Calculated properties

| Compound | Space group | Functional | Result | expt. |
|---|---|---|---|---|
| HfRe2 | P63/mmc | r²SCAN | elastic constant (C11) 382 GPa; elastic constant (C12) 244 GPa; elastic constant (C13) 202 GPa; elastic constant (C33) 427 GPa; elastic constant (C44) 81.5 GPa | - |
| C10H8Cl2MnN2 | Pban | r2SCAN+rVV10 | volume 11 Å³/atom | volume = 11.13 Å³/atom (150 K, diffraction) |
| tetragonal Sr2Ni4Ga3Si | P-4m2, no. 115 | r²SCAN | volume 17 Å³/atom | - |
| SrMg2Cu4 | I4/mcm | r²SCAN | unscreened plasma energy of free electrons 5.18 eV; least unscreened plasma energy over polarisations 4.76 eV; lowest plasmon 10.44 eV; plasmonic quality −ε1/ε2 at 633 nm 1.2; sunlight absorbed by an opaque piece 27 %; daylight through a 10 nm film 39 % | - |
| trigonal Hf2Pd3CuAl2 | P3m1, no. 156 | r²SCAN | resistivity times mean free path along worst axis 57.9 ×10⁻¹⁶ Ω m² | - |
| tetragonal ordered SrBr1.6Cl0.4 | P4/n, no. 85 | r2SCAN+rVV10 | electron effective mass 0.76 m_e | - |
| orthorhombic Fe2PdPt | Cmmm, no. 65 | r2SCAN + SOC | magnetic anisotropy constant 3.16 MJ/m³; magnetic anisotropy energy 0.54 meV per magnetic atom; magnetic anisotropy field 5.3 T; magnetic hardness parameter 1.33; bound on the energy product 446 kJ/m³; spin magnetisation 1.50 T | - |
| orthorhombic Cs2TcP2 | Ibam, no. 72 | r2SCAN+rVV10 | magnetisation 0.015 T; spin polarisation at Fermi level 29 % | - |
| monoclinic Nb2Mn3Ga | C2, no. 5 | r²SCAN | formation energy -0.2 eV/atom | - |
| rhombohedral ordered YTe0.5S0.5 | R3m, no. 160 | r2SCAN+rVV10 | mean Bader charge (Y) 1.63 e; mean Bader charge (Te) -1.40 e; mean Bader charge (S) -1.86 e | - |
| orthorhombic Cu6AuZn5 | Immm, no. 71 | r²SCAN | interband ε2 (0.5 eV) 122; interband ε2 (0.75 eV) 37; interband ε2 (1 eV) 16; interband ε2 (1.25 eV) 7.6; interband ε2 (1.5 eV) 4.2; interband ε2 (2 eV) 1.9 | - |
| tetragonal CuAg4In | P4/mmm, no. 123 | r²SCAN | mean Bader charge (Cu) 0.13 e; mean Bader charge (Ag) -0.09 e; mean Bader charge (In) 0.22 e | - |
| Mg6InSn12 | R-3 | r²SCAN | calculated band gap 0.0 eV | - |
| LaAg2As2 | I4/mmm | r²SCAN | colour CIELAB (L*) 76; colour CIELAB (a*) -2; colour CIELAB (b*) 0.00; colour CIELAB (C*) 2 | - |
| BeTe | F-43m | GW (G0W0@r2SCAN) | calculated least direct gap 5.07 eV; quasiparticle weight at valence top 0.80; quasiparticle weight at conduction bottom 0.81; calculated band gap with spin-orbit coupling 2.97 eV; calculated least direct gap with spin-orbit coupling 4.75 eV | smallest direct gap = 4.2 eV, band gap = 2.8 eV |
| orthorhombic LaNi3In6 | Pmmn, no. 59 | r²SCAN | resistivity times mean free path along worst axis 36.8 ×10⁻¹⁶ Ω m² | - |